First-principles data

Calculations on layered LiCrO2 [R-3m] with r2SCAN+U yield a bulk modulus of 138 GPa. Experimentally, it has a bulk modulus of 161 GPa (powder, 300 K, synchrotron X-ray diffraction in a diamond anvil cell with neon).

With r2SCAN meta-GGA, we obtain for the (221) surface of Ti3InO [Pm-3m] a surface energy of 1.6 J/m2.

Calculations on an YZrO₃(001) slab [C2] with r2SCAN meta-GGA yield a surface energy of 1.2 J/m2.

Calculations on triclinic gadolinium pyrosilicate with HSE06 hybrid DFT yield a computed band gap of 6.4 eV.

Calculations on lanthanum heptatantalate (LaTa₇O₁₉) [P6̄c2] with r2SCAN with independent particles and HSE06's gap, at long wavelengths yield a long-wave birefringence by independent particles of 0.066 and a long-wave refractive index by independent particles of 2.16.

With r2SCAN+rVV10, we obtain for Ag3SnGe3SiP6 [Fmm2] a density of 5.22 g/cm³, an energy above competing phases of 0 meV/atom and a cohesive energy of 3.76 eV/atom.

With r2SCAN meta-GGA, we obtain for PtGe₂O₆ [P4₂/mnm] (temperature: 300) a lattice thermal conductivity in its best direction at 300 K by the Boltzmann equation in r2SCAN of 44.21 W/(m K), a mean lattice thermal conductivity with one isotope of each element at 300 K by the Boltzmann equation in r2SCAN of 37.13 W/(m K), a share of the heat-carrying phonons' scattering that is by four-phonon collisions at 300 K by the Boltzmann equation in r2SCAN of 3.5 %, a free path beyond which half of the heat is carried at 300 K by the Boltzmann equation in r2SCAN of 90.1 nm, a lattice thermal conductivity along a at 300 K by the Boltzmann equation in r2SCAN of 31.77 W/(m K) and a lattice thermal conductivity along b at 300 K by the Boltzmann equation in r2SCAN of 31.77 W/(m K).

Calculations on an ordered Cs₂TeSe₁.₅S₀.₅(111) slab [Pm] with r2SCAN+rVV10 yield a surface energy of 0.3 J/m2.